Relaxed structures from a DFT study of interstitial Pt in C (Fd-3m)

They can include metastable forms and reference structures, such as a clean host or a free molecule. Learned potentials proposed many of the starting structures, and made any amorphous part.

A periodic cell (C128Pt, charge +4), relaxed in r2SCAN with forces of up to 0.52 eV/Å left:
129
Lattice="7.1195 -7.1195 0 7.1195 0 7.1195 0 -7.1195 7.1195" pbc="T T T"
C 6.69 -5.777 1.338
C 4.918 -3.997 1.338
C 3.093 -2.248 1.336
C 1.338 -0.44 1.332
C 7.57 -8.447 2.221
C 5.796 -6.663 2.218
C 4.011 -4.881 2.22
C 2.21 -3.13 2.236
C 3.836 -1.528 2.422
C 6.687 -7.552 3.102
C 4.905 -5.768 3.099
C 8.478 -5.786 3.119
C 3.122 -3.999 3.121
C 1.337 -2.217 3.117
C 6.71 -4.04 3.162
C 4.898 -2.27 3.189
C 3.089 -0.457 3.172
C 7.575 -10.218 3.998
C 9.327 -8.464 4.04
C 5.792 -8.441 3.976
C 7.578 -6.667 3.992
C 4.005 -6.65 3.97
C 2.231 -4.872 4.004
C 5.791 -4.89 4.006
C 4.001 -3.132 4.05
C 4.885 -7.537 4.832
C 6.688 -9.332 4.865
C 8.472 -7.549 4.89
C 3.117 -5.758 4.869
C 10.25 -5.78 4.909
C 6.694 -5.749 4.86
C 1.34 -3.983 4.9
C 4.906 -3.99 4.897
C 8.477 -4.007 4.908
C 3.118 -2.218 4.92
C 6.696 -2.224 4.917
C 4.913 -0.439 4.925
C 5.802 -10.244 5.734
C 3.941 -8.437 5.675
C 7.594 -8.446 5.736
C 2.194 -6.633 5.744
C 5.777 -6.601 5.683
C 3.997 -4.839 5.741
C 7.572 -11.984 5.798
C 9.344 -10.215 5.794
C 11.134 -8.447 5.804
C 9.359 -6.671 5.793
C 7.577 -4.888 5.786
C 5.794 -3.105 5.795
C 4.788 -9.363 6.492
C 6.701 -7.466 6.503
C 3.07 -7.557 6.602
C 4.892 -5.721 6.599
C 6.68 -11.103 6.696
C 8.462 -9.325 6.692
C 10.248 -7.554 6.686
C 1.332 -5.767 6.672
C 8.469 -5.779 6.676
C 12.028 -5.773 6.686
C 3.124 -3.979 6.669
C 6.69 -3.994 6.674
C 10.243 -4.002 6.673
C 4.91 -2.214 6.683
C 8.462 -2.221 6.674
C 6.688 -0.434 6.683
C 5.71 -8.407 6.983
C 3.812 -6.48 7.286
C 9.343 -11.989 7.534
C 7.571 -13.783 7.568
C 5.8 -12.003 7.572
C 7.634 -10.272 7.593
C 4.015 -10.224 7.554
C 11.137 -10.219 7.566
C 2.215 -8.442 7.562
C 9.362 -8.447 7.573
C 12.916 -8.443 7.568
C 7.574 -6.677 7.563
C 11.136 -6.663 7.57
C 5.789 -4.868 7.564
C 9.356 -4.888 7.566
C 7.574 -3.106 7.566
C 6.079 -8.723 8.145
C 8.47 -3.993 8.449
C 8.508 -11.15 8.474
C 10.254 -9.337 8.457
C 8.48 -7.566 8.466
C 12.028 -7.552 8.453
Pt 4.825 -7.422 8.53
C 3.125 -5.781 8.455
C 10.246 -5.772 8.453
C 6.728 -5.739 8.463
C 4.912 -3.987 8.452
C 6.686 -2.215 8.452
C 6.914 -9.522 8.701
C 9.343 -13.807 9.345
C 11.16 -11.993 9.344
C 12.919 -10.219 9.341
C 11.137 -8.442 9.337
C 9.359 -6.658 9.343
C 7.589 -12.028 9.354
C 5.789 -10.314 9.447
C 9.385 -10.237 9.356
C 7.61 -4.851 9.356
C 7.689 -8.447 9.462
C 6.035 -6.467 9.58
C 10.26 -11.127 10.237
C 12.025 -9.334 10.22
C 10.245 -7.551 10.222
C 8.48 -5.763 10.242
C 6.694 -3.98 10.237
C 8.525 -9.353 10.29
C 6.753 -7.554 10.321
C 4.926 -5.741 10.297
C 9.367 -12.016 11.13
C 11.137 -10.228 11.109
C 9.366 -8.443 11.128
C 11.144 -13.797 11.164
C 12.945 -11.97 11.166
C 7.593 -10.238 11.156
C 5.799 -8.449 11.167
C 7.615 -6.638 11.179
C 12.015 -11.121 12.007
C 10.219 -9.342 11.973
C 8.469 -7.559 12.022
C 6.697 -5.762 12.047
C 12.919 -13.779 12.925
C 11.139 -12.009 12.912
C 9.355 -10.228 12.904
C 7.576 -8.444 12.916

A periodic cell (C128Pt, net moment 2 μB), relaxed in r2SCAN with forces of up to 0.36 eV/Å left:
129
Lattice="7.1195 -7.1195 0 7.1195 0 7.1195 0 -7.1195 7.1195" pbc="T T T"
C 6.695 -5.778 1.323
C 4.916 -4.003 1.31
C 3.134 -2.217 1.308
C 1.356 -0.437 1.317
C 7.597 -8.446 2.231
C 5.808 -6.651 2.248
C 4.018 -4.875 2.221
C 2.238 -3.105 2.198
C 4.938 -2.232 3.039
C 6.705 -7.558 3.122
C 4.918 -5.783 3.102
C 8.482 -5.786 3.105
C 3.139 -4.014 3.067
C 6.711 -4.008 3.076
C 1.343 -2.212 3.085
C 3.134 -0.433 3.064
C 9.343 -8.458 3.931
C 4.031 -3.166 3.889
C 7.583 -10.219 3.999
C 5.806 -8.443 4.01
C 4.024 -6.658 4.008
C 7.601 -6.68 4.003
C 2.244 -4.874 3.998
C 5.818 -4.931 3.951
C 3.126 -2.281 4.675
C 4.988 -0.414 4.684
C 4.949 -4.05 4.798
C 6.782 -2.239 4.785
C 6.697 -9.334 4.893
C 4.915 -7.552 4.893
C 8.494 -7.571 4.901
C 3.135 -5.765 4.891
C 6.712 -5.795 4.88
C 10.271 -5.796 4.901
C 1.358 -3.983 4.891
C 8.498 -4.01 4.879
C 4.089 -1.365 5.191
C 6.076 -3.308 5.495
C 7.581 -12.003 5.774
C 5.804 -10.227 5.777
C 9.384 -10.199 5.765
C 4.023 -8.443 5.777
C 7.586 -8.441 5.782
C 2.243 -6.659 5.775
C 5.807 -6.665 5.774
C 9.331 -6.635 5.821
C 4.035 -4.88 5.775
C 7.62 -4.919 5.778
C 10.839 -8.219 6.393
C 6.75 -4.034 6.625
Pt 4.968 -2.393 6.633
C 6.696 -11.117 6.663
C 4.917 -9.335 6.662
C 8.477 -9.306 6.678
C 3.134 -7.551 6.661
C 6.693 -7.549 6.667
C 1.349 -5.776 6.665
C 4.917 -5.77 6.661
C 8.461 -5.761 6.672
C 12.007 -5.786 6.672
C 3.098 -4.009 6.693
C 10.252 -3.995 6.667
C 8.476 -2.216 6.657
C 6.703 -0.422 6.671
C 10.047 -7.353 6.936
C 7.592 -13.773 7.547
C 5.801 -12.015 7.546
C 4.025 -10.227 7.546
C 7.587 -10.225 7.549
C 2.243 -8.444 7.544
C 5.805 -8.443 7.546
C 4.023 -6.661 7.547
C 5.79 -4.876 7.55
C 7.585 -3.098 7.545
C 9.338 -12.023 7.556
C 7.561 -6.651 7.57
C 9.353 -4.866 7.568
C 9.254 -8.404 7.681
C 13.032 -8.303 7.72
C 11.101 -6.572 7.667
C 10.941 -10.351 7.812
C 6.7 -9.334 8.431
C 4.918 -7.55 8.429
C 3.132 -5.781 8.443
C 6.68 -5.756 8.442
C 8.463 -3.982 8.442
C 8.466 -11.119 8.451
C 8.409 -7.537 8.512
C 12.028 -7.512 8.512
C 10.241 -5.717 8.506
C 4.877 -4.019 8.513
C 6.712 -2.196 8.485
C 10.173 -9.338 8.551
C 9.362 -13.788 9.319
C 7.587 -12.015 9.325
C 5.817 -10.238 9.297
C 4.028 -8.448 9.301
C 7.57 -8.437 9.344
C 5.803 -6.655 9.319
C 7.572 -4.873 9.34
C 11.139 -12.03 9.366
C 9.327 -10.228 9.388
C 12.911 -10.219 9.365
C 11.128 -8.438 9.378
C 9.342 -6.644 9.374
C 8.48 -9.337 10.227
C 6.714 -7.553 10.188
C 4.907 -5.765 10.211
C 8.464 -5.759 10.245
C 6.69 -3.989 10.237
C 10.25 -11.128 10.251
C 12.028 -9.331 10.251
C 10.246 -7.543 10.253
C 5.872 -8.445 11.011
C 11.16 -13.764 11.053
C 9.375 -12.026 11.127
C 12.918 -12.005 11.117
C 7.64 -10.229 11.061
C 11.14 -10.229 11.132
C 9.36 -8.443 11.126
C 7.578 -6.662 11.115
C 12.034 -11.119 12.012
C 10.254 -9.334 12.012
C 8.473 -7.549 12.008
C 6.685 -5.778 12.008
C 12.899 -13.809 12.878
C 11.141 -12.01 12.901
C 9.368 -10.229 12.893
C 7.59 -8.454 12.882

A periodic cell (C128Pt), relaxed in r2SCAN with forces of up to 0.57 eV/Å left:
129
Lattice="7.1195 -7.1195 0 7.1195 0 7.1195 0 -7.1195 7.1195" pbc="T T T"
C 6.696 -5.78 1.324
C 4.92 -3.999 1.315
C 3.136 -2.217 1.312
C 1.351 -0.441 1.314
C 7.59 -8.454 2.221
C 5.808 -6.654 2.244
C 4.025 -4.874 2.227
C 2.242 -3.106 2.203
C 6.703 -7.561 3.116
C 4.921 -5.782 3.109
C 8.481 -5.785 3.103
C 3.144 -4.015 3.077
C 6.71 -4.007 3.087
C 1.338 -2.214 3.08
C 4.937 -2.231 3.054
C 3.128 -0.426 3.059
C 9.332 -8.457 3.926
C 4.037 -3.164 3.908
C 7.585 -10.221 3.997
C 5.808 -8.447 4.006
C 4.027 -6.665 4.007
C 7.597 -6.678 3.999
C 2.249 -4.881 4
C 5.82 -4.923 3.968
C 3.115 -2.28 4.678
C 4.966 -0.363 4.667
C 4.948 -4.047 4.834
C 6.768 -2.25 4.82
C 6.701 -9.335 4.892
C 4.92 -7.557 4.892
C 8.488 -7.563 4.897
C 3.138 -5.775 4.892
C 6.713 -5.795 4.884
C 10.265 -5.774 4.89
C 1.361 -3.988 4.889
C 8.494 -4.008 4.881
C 4.029 -1.276 5.152
C 6.069 -3.3 5.594
C 7.584 -12.004 5.774
C 5.809 -10.225 5.777
C 9.385 -10.21 5.768
C 4.026 -8.446 5.777
C 7.59 -8.442 5.781
C 2.244 -6.667 5.777
C 5.81 -6.669 5.776
C 9.313 -6.598 5.809
C 4.035 -4.896 5.781
C 7.619 -4.919 5.785
C 10.778 -8.147 6.354
C 6.763 -4.051 6.631
Pt 4.842 -2.333 6.567
C 6.7 -11.116 6.664
C 4.92 -9.336 6.663
C 8.483 -9.314 6.676
C 3.137 -7.557 6.663
C 6.697 -7.553 6.668
C 1.348 -5.783 6.665
C 4.922 -5.779 6.667
C 12.018 -5.774 6.67
C 8.454 -5.748 6.668
C 3.108 -4.034 6.698
C 10.255 -3.991 6.667
C 8.478 -2.219 6.661
C 6.699 -0.432 6.667
C 10.032 -7.282 6.918
C 7.587 -13.779 7.544
C 5.806 -12.01 7.549
C 4.027 -10.226 7.549
C 2.243 -8.448 7.546
C 5.808 -8.446 7.549
C 4.025 -6.668 7.55
C 7.588 -3.108 7.547
C 9.338 -12.032 7.556
C 7.591 -10.227 7.553
C 7.567 -6.655 7.568
C 5.802 -4.888 7.555
C 9.357 -4.864 7.568
C 9.275 -8.422 7.671
C 13.022 -8.341 7.695
C 11.122 -6.567 7.664
C 10.987 -10.404 7.811
C 6.702 -9.337 8.436
C 4.919 -7.555 8.432
C 3.133 -5.786 8.444
C 6.687 -5.768 8.445
C 8.47 -3.984 8.445
C 8.47 -11.122 8.452
C 10.2 -9.355 8.537
C 8.421 -7.542 8.504
C 12.037 -7.528 8.501
C 10.25 -5.718 8.507
C 4.89 -4.043 8.513
C 6.705 -2.209 8.469
C 9.357 -13.789 9.314
C 7.586 -12.015 9.329
C 5.818 -10.236 9.308
C 4.028 -8.448 9.308
C 7.574 -8.443 9.346
C 5.804 -6.66 9.323
C 7.579 -4.878 9.34
C 11.147 -12.035 9.366
C 9.334 -10.229 9.383
C 12.916 -10.23 9.357
C 11.134 -8.446 9.37
C 9.35 -6.648 9.372
C 10.254 -11.127 10.246
C 8.479 -9.342 10.231
C 12.035 -9.337 10.244
C 6.714 -7.556 10.198
C 10.25 -7.55 10.248
C 4.909 -5.757 10.204
C 8.468 -5.765 10.244
C 6.694 -3.993 10.235
C 11.154 -13.733 11.033
C 5.857 -8.445 11.033
C 9.371 -12.014 11.121
C 12.919 -12.002 11.116
C 7.628 -10.229 11.076
C 11.144 -10.228 11.128
C 9.363 -8.447 11.126
C 7.582 -6.665 11.118
C 12.037 -11.115 12.012
C 10.258 -9.336 12.012
C 8.475 -7.556 12.01
C 6.69 -5.774 12.007
C 12.902 -13.798 12.873
C 11.142 -12.002 12.898
C 9.368 -10.228 12.894
C 7.59 -8.458 12.887

A periodic cell (C128Pt, charge -2), relaxed in r2SCAN with forces of up to 0.88 eV/Å left:
129
Lattice="7.1195 -7.1195 0 7.1195 0 7.1195 0 -7.1195 7.1195" pbc="T T T"
C 4.87 -3.913 1.231
C 6.662 -5.767 1.337
C 3.098 -2.177 1.29
C 1.326 -0.425 1.316
C 3.894 -4.699 2.071
C 7.587 -8.493 2.191
C 5.851 -6.789 2.226
C 2.165 -3.06 2.172
C 6.742 -7.701 3.038
C 3.018 -3.881 3.008
C 4.871 -2.11 3.022
C 8.401 -5.758 3.107
C 1.332 -2.215 3.084
C 3.098 -0.406 3.088
C 5.263 -6.315 3.47
Pt 5.099 -4.491 3.596
C 3.898 -2.929 3.821
C 7.534 -6.778 3.943
C 7.576 -10.243 3.985
C 5.779 -8.551 3.99
C 9.332 -8.428 3.986
C 2.246 -4.865 3.967
C 4.019 -6.818 4.055
C 6.3 -6.269 4.591
C 3.127 -2.192 4.848
C 6.682 -9.381 4.878
C 8.439 -7.562 4.865
C 3.16 -5.784 4.879
C 10.21 -5.76 4.871
C 1.357 -4.003 4.871
C 8.463 -3.914 4.865
C 6.66 -2.191 4.876
C 4.888 -0.414 4.873
C 4.802 -7.751 4.955
C 6.387 -4.969 5.053
C 5.226 -4.245 5.415
C 9.377 -10.23 5.747
C 7.571 -12.002 5.764
C 5.779 -10.245 5.768
C 3.953 -8.528 5.796
C 7.57 -8.467 5.759
C 11.121 -8.425 5.763
C 5.687 -6.878 5.784
C 2.218 -6.661 5.766
C 9.31 -6.643 5.75
C 7.561 -4.665 5.801
C 4.029 -4.948 5.884
C 5.834 -3.03 5.914
C 4.879 -9.345 6.649
C 8.478 -9.34 6.635
C 6.665 -7.588 6.645
C 8.405 -5.734 6.614
C 10.217 -3.975 6.635
C 6.679 -11.119 6.654
C 3.1 -7.563 6.661
C 10.228 -7.531 6.653
C 4.877 -5.867 6.721
C 1.338 -5.77 6.656
C 12.007 -5.763 6.657
C 3.137 -4.006 6.666
C 4.893 -2.176 6.687
C 8.452 -2.182 6.659
C 6.668 -0.415 6.66
C 6.749 -3.873 6.798
C 5.767 -11.99 7.546
C 9.356 -11.993 7.532
C 3.993 -10.189 7.501
C 7.58 -10.211 7.518
C 2.211 -8.416 7.538
C 5.787 -8.428 7.521
C 9.349 -8.432 7.536
C 7.547 -6.644 7.517
C 9.317 -4.867 7.519
C 7.552 -13.763 7.553
C 11.128 -10.218 7.555
C 12.897 -8.422 7.562
C 3.992 -6.689 7.574
C 11.124 -6.643 7.558
C 5.809 -4.89 7.587
C 7.59 -3.052 7.609
C 8.481 -11.113 8.402
C 6.691 -9.263 8.365
C 10.239 -9.33 8.435
C 4.888 -7.538 8.425
C 8.467 -7.52 8.417
C 3.101 -5.772 8.442
C 6.682 -5.771 8.448
C 10.237 -5.731 8.429
C 4.895 -4.003 8.444
C 8.449 -3.966 8.435
C 12.02 -7.556 8.453
C 6.683 -2.208 8.451
C 5.833 -10.099 9.213
C 9.314 -13.761 9.336
C 11.11 -12.003 9.33
C 7.571 -11.944 9.297
C 9.345 -10.21 9.315
C 12.904 -10.239 9.327
C 11.126 -8.454 9.327
C 3.995 -8.381 9.286
C 7.577 -8.398 9.298
C 5.781 -6.655 9.325
C 9.367 -6.639 9.323
C 7.575 -4.881 9.329
C 6.863 -10.88 9.996
C 10.214 -11.117 10.213
C 12.006 -9.377 10.213
C 8.476 -9.278 10.204
C 10.248 -7.563 10.221
C 6.679 -7.533 10.21
C 4.888 -5.768 10.216
C 8.473 -5.763 10.217
C 6.68 -4.005 10.217
C 7.586 -10.151 11.043
C 11.106 -13.767 11.104
C 9.305 -11.991 11.113
C 12.901 -12.006 11.105
C 11.104 -10.244 11.104
C 5.768 -8.416 11.092
C 9.349 -8.423 11.095
C 7.57 -6.651 11.101
C 12.005 -11.125 11.994
C 10.21 -9.349 11.997
C 8.456 -7.541 11.993
C 6.679 -5.768 11.995
C 12.897 -13.769 12.886
C 11.105 -12.001 12.882
C 9.334 -10.196 12.868
C 7.553 -8.423 12.878

A periodic cell (C128Pt, charge -2, net moment 2 μB), relaxed in r2SCAN with forces of up to 0.50 eV/Å left:
129
Lattice="7.1195 -7.1195 0 7.1195 0 7.1195 0 -7.1195 7.1195" pbc="T T T"
C 4.857 -3.92 1.221
C 6.658 -5.769 1.336
C 3.097 -2.172 1.284
C 1.328 -0.423 1.313
C 3.851 -4.702 2.015
C 7.587 -8.49 2.188
C 5.855 -6.788 2.228
C 2.151 -3.051 2.162
C 6.746 -7.7 3.036
C 2.986 -3.878 2.988
C 4.858 -2.107 3.025
C 8.405 -5.764 3.111
C 1.328 -2.208 3.082
C 3.098 -0.404 3.088
C 5.294 -6.288 3.47
Pt 4.982 -4.478 3.571
C 3.855 -2.897 3.805
C 7.546 -6.786 3.939
C 7.574 -10.239 3.984
C 5.782 -8.546 3.988
C 9.328 -8.423 3.988
C 4.032 -6.807 4.047
C 2.234 -4.861 3.961
C 6.331 -6.256 4.579
C 3.116 -2.185 4.85
C 6.682 -9.378 4.878
C 4.813 -7.738 4.947
C 8.442 -7.561 4.868
C 3.168 -5.771 4.873
C 10.213 -5.764 4.874
C 1.353 -4 4.871
C 8.474 -3.925 4.883
C 6.664 -2.193 4.88
C 4.887 -0.417 4.874
C 6.455 -4.982 5.08
C 5.274 -4.237 5.379
C 7.57 -12 5.763
C 5.78 -10.242 5.767
C 9.375 -10.229 5.75
C 3.958 -8.518 5.788
C 7.571 -8.467 5.761
C 11.121 -8.429 5.763
C 5.703 -6.868 5.775
C 2.23 -6.65 5.761
C 9.314 -6.645 5.756
C 4.055 -4.933 5.883
C 7.593 -4.692 5.851
C 5.843 -3.035 5.909
C 4.88 -9.34 6.644
C 8.476 -9.343 6.64
C 6.67 -7.587 6.646
C 8.42 -5.738 6.633
C 10.22 -3.976 6.635
C 6.676 -11.119 6.655
C 3.107 -7.555 6.655
C 10.23 -7.538 6.653
C 4.89 -5.858 6.712
C 1.341 -5.766 6.655
C 12.007 -5.766 6.655
C 3.143 -4.002 6.666
C 4.896 -2.181 6.684
C 8.456 -2.181 6.659
C 6.67 -0.415 6.658
C 6.759 -3.872 6.803
C 7.555 -13.763 7.549
C 5.763 -11.993 7.544
C 9.352 -11.991 7.539
C 3.992 -10.182 7.493
C 7.576 -10.213 7.525
C 2.215 -8.41 7.532
C 5.786 -8.431 7.524
C 9.348 -8.436 7.538
C 7.552 -6.648 7.524
C 9.319 -4.873 7.52
C 11.13 -10.217 7.556
C 12.898 -8.423 7.561
C 4 -6.681 7.568
C 11.122 -6.649 7.553
C 5.814 -4.887 7.585
C 7.592 -3.048 7.611
C 8.468 -11.111 8.416
C 6.689 -9.274 8.376
C 10.238 -9.332 8.437
C 4.889 -7.534 8.422
C 8.465 -7.529 8.423
C 3.104 -5.77 8.442
C 6.684 -5.771 8.448
C 10.225 -5.738 8.409
C 4.898 -4.003 8.444
C 8.446 -3.965 8.432
C 12.02 -7.555 8.453
C 6.684 -2.205 8.451
C 5.813 -10.111 9.221
C 9.317 -13.76 9.334
C 7.556 -11.966 9.312
C 11.112 -12.003 9.33
C 9.341 -10.214 9.321
C 12.904 -10.238 9.327
C 11.126 -8.454 9.327
C 3.993 -8.375 9.281
C 7.572 -8.409 9.304
C 5.782 -6.655 9.325
C 9.364 -6.644 9.32
C 7.574 -4.88 9.328
C 6.789 -10.942 10.059
C 10.214 -11.12 10.216
C 12.008 -9.375 10.213
C 8.466 -9.294 10.208
C 10.25 -7.561 10.218
C 6.676 -7.538 10.212
C 4.889 -5.769 10.217
C 8.47 -5.764 10.215
C 6.68 -4.003 10.217
C 11.108 -13.768 11.105
C 9.309 -11.994 11.119
C 12.901 -12.005 11.105
C 7.574 -10.173 11.076
C 11.106 -10.243 11.104
C 5.765 -8.421 11.095
C 9.346 -8.429 11.095
C 7.569 -6.652 11.1
C 12.006 -11.124 11.994
C 10.215 -9.347 11.996
C 8.46 -7.537 11.991
C 6.678 -5.769 11.994
C 12.897 -13.771 12.884
C 11.108 -12.001 12.881
C 9.343 -10.195 12.871
C 7.56 -8.419 12.879

A periodic cell (C128Pt, charge -4), relaxed in r2SCAN with forces of up to 0.34 eV/Å left:
129
Lattice="7.1195 -7.1195 0 7.1195 0 7.1195 0 -7.1195 7.1195" pbc="T T T"
C 4.857 -3.924 1.217
C 6.655 -5.768 1.338
C 3.103 -2.172 1.286
C 1.328 -0.422 1.313
C 3.844 -4.713 1.966
C 7.586 -8.489 2.191
C 5.847 -6.777 2.234
C 2.16 -3.056 2.168
C 6.743 -7.695 3.035
C 2.994 -3.9 2.992
C 4.861 -2.096 3.026
C 8.399 -5.76 3.111
C 1.331 -2.208 3.084
C 3.097 -0.399 3.086
C 5.29 -6.278 3.476
Pt 4.869 -4.474 3.591
C 3.853 -2.854 3.805
C 7.545 -6.784 3.935
C 7.576 -10.239 3.984
C 5.781 -8.541 3.987
C 9.327 -8.415 3.991
C 2.227 -4.865 3.963
C 4.038 -6.809 4.052
C 6.335 -6.24 4.571
C 3.116 -2.176 4.848
C 6.682 -9.375 4.877
C 4.811 -7.742 4.948
C 8.438 -7.555 4.864
C 3.171 -5.767 4.874
C 10.215 -5.762 4.874
C 1.351 -4.003 4.869
C 8.483 -3.929 4.887
C 6.666 -2.201 4.883
C 4.889 -0.419 4.874
C 6.485 -4.997 5.13
C 5.311 -4.246 5.359
C 9.378 -10.229 5.75
C 7.57 -12 5.764
C 5.782 -10.24 5.766
C 3.957 -8.517 5.789
C 7.572 -8.464 5.759
C 11.12 -8.429 5.767
C 5.706 -6.862 5.758
C 2.213 -6.661 5.769
C 9.316 -6.641 5.759
C 4.056 -4.939 5.884
C 7.602 -4.703 5.868
C 5.85 -3.045 5.898
C 4.882 -9.335 6.643
C 8.475 -9.344 6.639
C 6.671 -7.579 6.639
C 8.435 -5.733 6.643
C 10.224 -3.975 6.633
C 6.676 -11.121 6.654
C 3.102 -7.557 6.656
C 10.232 -7.541 6.652
C 4.884 -5.859 6.706
C 1.336 -5.771 6.658
C 12.008 -5.767 6.654
C 3.147 -4.008 6.662
C 4.899 -2.186 6.68
C 8.458 -2.182 6.659
C 6.67 -0.419 6.659
C 6.765 -3.877 6.811
C 5.764 -11.992 7.543
C 9.352 -11.99 7.535
C 3.997 -10.18 7.491
C 7.574 -10.213 7.527
C 2.215 -8.413 7.535
C 5.79 -8.427 7.521
C 9.349 -8.438 7.538
C 11.12 -6.654 7.549
C 7.555 -6.646 7.521
C 9.326 -4.878 7.516
C 7.549 -13.76 7.554
C 11.131 -10.22 7.553
C 12.898 -8.424 7.56
C 3.997 -6.68 7.563
C 5.82 -4.887 7.577
C 7.594 -3.049 7.614
C 8.466 -11.115 8.418
C 6.685 -9.276 8.378
C 10.24 -9.335 8.437
C 4.888 -7.531 8.417
C 8.464 -7.531 8.424
C 3.101 -5.769 8.44
C 6.687 -5.769 8.444
C 10.226 -5.737 8.393
C 4.899 -4.005 8.442
C 8.452 -3.965 8.434
C 12.021 -7.551 8.455
C 6.687 -2.206 8.452
C 5.81 -10.122 9.235
C 9.313 -13.753 9.334
C 11.112 -12.001 9.328
C 7.542 -11.948 9.324
C 9.338 -10.215 9.322
C 12.904 -10.238 9.326
C 11.126 -8.453 9.328
C 3.997 -8.37 9.278
C 7.572 -8.413 9.305
C 5.785 -6.654 9.322
C 9.365 -6.648 9.32
C 7.577 -4.882 9.327
C 6.79 -10.938 10.061
C 10.214 -11.121 10.215
C 12.009 -9.373 10.211
C 8.464 -9.299 10.212
C 10.252 -7.559 10.223
C 6.677 -7.538 10.213
C 4.89 -5.769 10.215
C 8.468 -5.768 10.217
C 6.683 -4.003 10.216
C 11.109 -13.767 11.106
C 9.308 -11.992 11.121
C 12.902 -12.005 11.104
C 7.566 -10.189 11.068
C 11.106 -10.242 11.103
C 5.769 -8.421 11.093
C 9.347 -8.426 11.097
C 7.569 -6.654 11.099
C 12.008 -11.123 11.992
C 10.215 -9.343 12
C 8.456 -7.541 11.996
C 6.68 -5.77 11.994
C 12.897 -13.772 12.884
C 11.108 -12.001 12.88
C 9.347 -10.194 12.869
C 7.556 -8.426 12.875

A periodic cell (C128Pt, charge -3, net moment 1 μB), relaxed in r2SCAN with forces of up to 0.56 eV/Å left:
129
Lattice="7.1195 -7.1195 0 7.1195 0 7.1195 0 -7.1195 7.1195" pbc="T T T"
C 4.862 -3.92 1.225
C 6.658 -5.768 1.337
C 3.099 -2.174 1.286
C 1.327 -0.422 1.313
C 3.857 -4.705 2.021
C 7.586 -8.49 2.191
C 5.852 -6.784 2.229
C 2.156 -3.055 2.167
C 6.743 -7.697 3.037
C 2.993 -3.885 2.999
C 4.862 -2.108 3.024
C 8.402 -5.76 3.108
C 1.329 -2.209 3.083
C 3.097 -0.403 3.086
C 5.286 -6.293 3.472
Pt 4.979 -4.479 3.582
C 3.861 -2.895 3.807
C 7.542 -6.78 3.94
C 7.574 -10.24 3.985
C 5.78 -8.544 3.988
C 9.329 -8.421 3.988
C 2.233 -4.863 3.965
C 4.03 -6.81 4.05
C 6.323 -6.252 4.583
C 3.118 -2.185 4.847
C 6.681 -9.378 4.877
C 4.808 -7.744 4.95
C 8.44 -7.558 4.866
C 3.17 -5.77 4.87
C 10.213 -5.762 4.873
C 1.351 -4.003 4.871
C 8.473 -3.925 4.878
C 6.663 -2.197 4.88
C 4.888 -0.418 4.873
C 6.448 -4.985 5.101
C 5.282 -4.244 5.39
C 9.377 -10.23 5.749
C 7.569 -12.001 5.764
C 5.78 -10.242 5.768
C 3.956 -8.521 5.791
C 7.571 -8.465 5.76
C 11.121 -8.429 5.763
C 5.698 -6.87 5.772
C 2.217 -6.659 5.765
C 9.314 -6.642 5.757
C 7.589 -4.688 5.845
C 4.051 -4.938 5.876
C 5.846 -3.037 5.907
C 4.88 -9.34 6.646
C 8.476 -9.343 6.638
C 6.668 -7.584 6.643
C 8.423 -5.734 6.634
C 10.22 -3.975 6.635
C 6.676 -11.12 6.655
C 3.102 -7.558 6.656
C 10.23 -7.537 6.653
C 4.882 -5.861 6.711
C 1.338 -5.769 6.655
C 12.007 -5.765 6.656
C 3.145 -4.006 6.66
C 4.897 -2.182 6.683
C 8.455 -2.182 6.659
C 6.67 -0.417 6.659
C 6.76 -3.873 6.808
C 5.764 -11.992 7.546
C 9.356 -11.991 7.531
C 3.994 -10.184 7.496
C 7.577 -10.213 7.523
C 2.213 -8.413 7.534
C 5.788 -8.429 7.522
C 9.349 -8.436 7.538
C 7.552 -6.647 7.522
C 9.322 -4.874 7.52
C 7.551 -13.76 7.553
C 11.131 -10.218 7.553
C 12.898 -8.422 7.561
C 3.996 -6.683 7.567
C 11.121 -6.648 7.554
C 5.815 -4.888 7.582
C 7.593 -3.049 7.613
C 8.474 -11.115 8.41
C 6.687 -9.272 8.373
C 10.24 -9.333 8.436
C 4.888 -7.534 8.42
C 8.465 -7.528 8.422
C 3.102 -5.771 8.439
C 6.684 -5.77 8.447
C 10.228 -5.734 8.412
C 4.898 -4.004 8.443
C 8.449 -3.965 8.435
C 12.021 -7.553 8.454
C 6.685 -2.205 8.452
C 5.822 -10.114 9.225
C 9.314 -13.757 9.334
C 11.111 -12.002 9.328
C 7.556 -11.947 9.311
C 9.342 -10.213 9.318
C 12.903 -10.238 9.326
C 11.126 -8.453 9.327
C 3.995 -8.376 9.281
C 7.573 -8.408 9.303
C 5.783 -6.655 9.324
C 9.365 -6.643 9.321
C 7.575 -4.881 9.328
C 6.825 -10.913 10.031
C 10.214 -11.119 10.214
C 12.008 -9.374 10.212
C 8.469 -9.291 10.209
C 10.251 -7.56 10.222
C 6.676 -7.538 10.212
C 4.888 -5.769 10.215
C 8.469 -5.765 10.217
C 6.68 -4.003 10.217
C 11.108 -13.767 11.105
C 9.307 -11.993 11.118
C 12.901 -12.005 11.105
C 7.576 -10.173 11.057
C 11.105 -10.243 11.104
C 5.766 -8.422 11.094
C 9.348 -8.425 11.095
C 7.567 -6.653 11.1
C 12.006 -11.124 11.994
C 10.213 -9.346 11.998
C 8.457 -7.54 11.994
C 6.678 -5.77 11.995
C 12.896 -13.771 12.885
C 11.107 -12.001 12.881
C 9.341 -10.196 12.869
C 7.555 -8.424 12.876
